When zinc-blende InP in F-43m is calculated with vdW-DF-cx (remark: without LO-TO splitting), the maximum zone-center phonon frequency (no LO-TO splitting) is 295 cm-1. Experimentally, it has a highest zone-centre phonon of 308.2 cm⁻¹ (zincblende, 4.2 K, quoted from earlier work). When beta-PbF2 is calculated with optB88-vdW (remark: without LO-TO splitting), the maximum zone-center phonon frequency (no LO-TO splitting) is 249 cm-1. Experiment gives PbF2 (Fm-3m) a highest zone-centre phonon of 257 cm⁻¹ (300 K, Raman scattering).